DFT (LDA) predicts that rhombohedral BaTiO3 [R3m] (at 5 GPa) has a cell volume per atom of 12 A^3/atom. When BaTiO3 (R3m) at ambient pressure is measured, the volume is 12.83 Å³/atom (diffraction).
PBEsol+D3 gives CO$_{2}$ [P4$_{2}$/mnm] (at 6 GPa) a min. optical phonon freq. at Γ (imag. as negative) of 157.3 1/cm.
DFT-r2SCAN predicts that In$_{3}$Sc$_{6}$CdMg$_{2}$ [C2/m] (+1.2% biaxial strain in the (100) plane) has a DOS within ~0.4 eV of E$_{F}$ of 0.809 states/eV per atom, an energy relative to the unstrained structure of 2.350 meV per atom and an average in-plane stress (tensile positive) of 1.211 GPa.
DFT-PBEsol gives AgPdTi$_{2}$ [Fm-3m] (on the lattice of Sc2PdAg) a net spin moment of 0.4 Bohr magnetons per atom.
DFT-HSE06 predicts that Au$_{4}$Pt$_{2}$Ba [I4/mmm] has a B$_{0}$ of 119 GPa.
DFT-r2SCAN predicts that AgCd$_{2}$Y$_{3}$ [P4/mmm] has a phonon-induced electrical resistivity parallel to the basal plane at room temperature of 33.99 uOhm cm, a c-axis ρ$_{e}$-ph at room temperature of 41.70 uOhm cm, a total EPC strength λ of 0.415 and an electronic mean free path at room temperature of 4.168 nm.
DFT-r2SCAN gives Li2HgCl3I [P1] a formation energy per atom of -1.4 eV atom⁻¹.
DFT-PBEsol gives AgAu$_{6}$ [P4/mmm] a DOS within ~0.2 eV of E$_{F}$ of 0.250 states/eV per atom, an isotropic shear modulus μ (Hill approximation) of 35.00 GPa, an E$_{VRH}$ of 97.23 GPa, a C$_{11}$ of 171.6 GPa, a C$_{12}$ of 141.7 GPa and a C$_{13}$ of 128.7 GPa.
DFT-PBEsol gives In$_{2}$AlB$_{2}$As$_{5}$ [Cm] (remark: doubtful: the gap is so narrow that the bands may be inverted) an electron effective mass m* of 0.17 mₑ.
DFT-r2SCAN gives Y3Ni2Au [P4/mmm] a cell volume per atom of 20 A^3/atom.
DFT-PBEsol predicts that Al5AgSe8 [F-43m] (remark: doubtful) has a mean clamped-ion dielectric constant of 8.727 and a static refractive index n(0) averaged over directions of 2.954.
DFT-HSE06 gives Cu$_{2}$ScInO$_{2}$Te$_{2}$ [P4mm] a DOS within ~0.2 eV of E$_{F}$ of 0.201 states/eV per atom, a C$_{11}$ of 125.6 GPa, a C$_{12}$ of 61.67 GPa, a C$_{13}$ of 33.26 GPa, a C$_{33}$ of 104.5 GPa and a C$_{44}$ of -2.64 GPa.
DFT-PBEsol gives ReO3 [P6322] a DOS within ~0.4 eV of E$_{F}$ of 0.265 states/eV per atom and a ΔE (vs. Pm-3m phase) of 86.81 meV per atom.
PET-OMAD-S (machine-learned potential) gives GaTlK$_{2}$Se$_{6}$ [Cm] a cell volume per atom of 27 A^3/atom.
DFT-PBEsol predicts that 2H-Ge has a C$_{44}$ of 38.64 GPa, an isotropic Poisson ratio (VRH) of 0.219, a polycrystalline longitudinal elastic wave velocity v$_{l}$ of 4.970 km/s, a v$_{t}$ (polycrystal) of 2.982 km/s and a θ$_{D}$ from the mean sound velocity of 346.4 K. As measured, Ge (3-layer polytype, Fd-3m) has a Debye temperature of 360 K (calorimetric, fitted where Cm = half of 3R). As measured, Ge (Fd-3m) has a Poisson's ratio of 0.273 (300 K), a longitudinal speed of sound of 5.41 km/s and a transverse speed of sound of 3.26 km/s.
rev-vdW-DF2 gives PdW$_{4}$ [Fmmm] a DOS within ~0.2 eV of E$_{F}$ of 0.564 states/eV per atom.
DFT-HSE06 predicts that NbRb$_{3}$O$_{4}$ [Imm2] has a calculated direct gap E$_{g}$,dir of 4.439 eV.
DD-RSH-CAM+SOC gives WCs$_{2}$O$_{2}$S$_{2}$ [C2/c] (-2.25% biaxial strain in the (001) plane, other dimensions held) a calculated direct gap E$_{g}$,dir of 5.168 eV.
DFT-PBEsol predicts that SnAl$_{3}$Ba$_{2}$ [Pmm2] (on the lattice of Ba2Ga3Sn) has a total EPC strength λ of 0.790 and an electronic mean free path at room temperature of 2.025 nm.
DFT-HSE06 gives Li$_{4}$Cs$_{2}$PSb [Pmm2] (remark: without LO-TO splitting) an ω$_{max}$(Γ) of 456 1/cm.
BLYP gives Ni$_{2}$LaAlAs$_{2}$ [P-3m1] a cell volume per atom of 18 A^3/atom.
MACE-MPA-0 (machine-learned potential) gives HgS [P42/mnm] a cell volume per atom of 29 A^3/atom. As measured, HgS (F-43m) has a volume of 25.05 Å³/atom (diffraction).
HSE12s gives RhYH$_{6}$ [R-3m] a calculated bandgap energy of 2.0 eV.
DFT-r2SCAN predicts that MgRb$_{2}$SiSe$_{4}$ [I-42m] (remark: doubtful) has an electron effective mass m* of 0.59 mₑ.